DFT results

* gahnite (Al₂ZnO₄): rigid-ion Morse (force field) cell volume per atom 9.3 Å³ per atom [experiment: volume 9.46 Å³/atom (diffraction)]
* Ga₆AsP₃Sb₂ (P1): PBEsol+D3 cell volume per atom 23.1 Å³ per atom